Q: What does GGA-PBEsol give for In1 La2 Na1 Te4 [P2/m] (remark: without LO-TO splitting)?
A: The highest Γ-point phonon frequency is 147 1/cm.

Q: What does GGA-PBEsol give for Ag1 Cs1 Mg1 S2 [Cmme] (+3% biaxial strain in the (010) plane)?
A: The total energy per atom referenced to zero strain is 6.753 meV per atom and the half-trace of the in-plane stress tensor (compression negative) is 1.300 GPa.

Q: What does r²SCAN+SOC give for Gd2 O2 S1 [P-3m1] (on the lattice of Er2O2S)?
A: The maximum site-projected spin moment is 6.724 μ_B and the maximum on-site orbital magnetic moment (absolute value) is 0.005 μ_B.
Measurements on unstrained Gd2 O2 S1 (P-3m1) find an ordered moment of 6.78 μB (powder, for Gd, 1.8 K, magnetisation plateau above 12 T).

Q: What does optB88-vdW give for Mg2Cd3S3Se2 [R3m] (-1.5% biaxial strain in the (0001) plane)?
A: The calculated minimum direct band gap is 0.770 eV.

Q: What does LDA give for delta-WN [P-6m2]?
A: The near-Fermi-level density of states (DOS, window half-width ≈ 0.2 eV) is 0.475 states/eV per atom and the average Fermi velocity is 7.548 10⁵ m/s.

Task: estimate the r²SCAN result for As2 Sn1 Zn1 [P-4m2].
Answer: volume per atom 25.3 Å³ per atom
In the lab, As2 Sn1 Zn1 (I-42d) shows a volume of 25.04 Å³/atom (diffraction).

Task: estimate the GGA-PBEsol result for Ca1 Ga1 In1 Te4 [I-4].
Answer: ΔH_f -0.59 eV per atom

Task: estimate the WC result for Ba1 Cd1 F4 [Cmc21].
Answer: ΔH_f -3.24 eV per atom

Task: estimate the HSE12 result for TiHf2Nb3C3 [R3] (on the lattice of TiTa2Nb3C3).
Answer: near-Fermi-level density of states (DOS, window half-width ≈ 0.2 eV) 0.646 states/eV per atom

Q: What does GGA-PBEsol give for Ce1 Pd2 Sb2 Zr1 [C2/m] (-1.5% uniaxial strain along [11-20])?
A: The volume per atom is 21.0 Å³ per atom.

Q: What does MS-B86bl give for Ba1 N2 Sr4 Te2 [C2/m] (remark: doubtful)?
A: The electron effective mass m* is 0.24 m_0.

Task: estimate the GGA-PBEsol result for Cd2SnO4 [Pbam] (remark: without LO-TO splitting).
Answer: highest Γ-point phonon frequency 587 1/cm

Q: What does PET-OMat-S (machine-learned potential) give for Al3 Cu1 Ru2 [Amm2] (remark: doubtful: it relaxed to a cell whose proportions differ from the given one's by over 8%)?
A: The shear modulus (VRH average) is 56.08 GPa, the Hill-averaged Young's modulus is 150.2 GPa, the polycrystalline Poisson's ratio ν (Hill average) is 0.339, the polycrystalline P-wave velocity is 5.760 km s⁻¹, the transverse elastic wave velocity in the polycrystal is 2.843 km s⁻¹ and the θ_D from the mean sound velocity is 395.9 K.

Q: What does r²SCAN+rVV10 give for LiLa2FeO6 [R-3] (remark: not the ground state)?
A: The calculated VBM–CBM gap is 1.20 eV.

Q: What does HSE give for Hg2 Mg1 S6 Zn3 [P3m1] (at 1.5 GPa)?
A: The calculated minimum direct band gap is 1.897 eV.

Task: estimate the r²SCAN result for Ba2 Mn2 O8 Sr1 [R-3m] (-0.75% biaxial strain in the (0001) plane).
Answer: maximum site-projected spin moment 1.537 μ_B, total energy per atom referenced to zero strain 0.728 meV per atom and half-trace of the in-plane stress tensor (compression negative) -1.039 GPa